First-principles data

PtSeTe in P3m1, #156, (11-20) slab, 9.8-Å-thick slab by MACE-MPA-0 (machine-learned potential) → E_surf 0.72 J/m^2
ZrPtSSe3 in P3m1 by SCAN → D(E) averaged from about 0.4 eV below to about 0.4 eV above EF 0.099 states/eV per atom
ordered Sn0.5Ge0.5Se in Pmc2_1, #26 by rVV10 → computed largest eigenvalue gap in the neighborhood of the Fermi level 0.631 eV, computed energy separation between the highest filled and lowest empty states 0.631 eV
AuCuSn2 in P-3m1, #164, (11-20) slab, 6.5-Å-thick slab by PBE → D(E) averaged from about 0.2 eV below to about 0.2 eV above EF 0.636 states/eV per atom
bismuthinite (bismuth sulfide) in Pnma, #62 by r2SCAN → volume 26.0 Å^3/atom; vs measured: volume = 25.11 Å³/atom (diffraction)
ordered Ga0.75Al0.25As in P-4m2, #115, Sn-on-Ga substitution (site 2 of 2), 8.33% Sn doping, +1% biaxial strain in the (001) plane by PBEsol → computed largest eigenvalue gap in the neighborhood of the Fermi level 0.468 eV, computed energy separation between the highest filled and lowest empty states 0.000 eV; vs measured: Ga0.75Al0.25As (alloy, F-43m): band gap = 1.81 eV (film, 300 K, direct, reflectivity)
In4Al4P4SbAs3 in R3m, #160 by PET-MAD-S 1.6 (machine-learned potential) → elastic modulus C44 27.98 GPa, highest Γ-point phonon frequency of the simulation cell 405.7 cm^-1, enthalpy of mixing ΔH_mix from the R3m end members InAlPAs and InAlPSb 7.195 meV/atom
BiSbS3 in Cm, sheet, 2 layers by LAK (remark: doubtful) → E_vac − E_CBM 4.87 eV
LaNiSi in I4_1md, #109, (110) slab, 4.4-Å-thick slab by PET-OMat-S (machine-learned potential) → E_surf 1.06 J/m^2
galena (lead sulfide) in Fm-3m, #225 by WC → computed electronic band gap 0.19 eV; vs measured: band gap = 0.41 eV (direct)
SrMgScCd, (110) film, about 8 Å thick, with Ca for the outermost Sr by LDA → average nearest-neighbor distance 2.986 Å, thickness excluding van der Waals radii 5.609 Å, nearest-neighbor distance between a substituted site and the rest of the film 3.270 Å
CdZn2Te3 in P3m1 by PBE → volume 31.7 Å^3/atom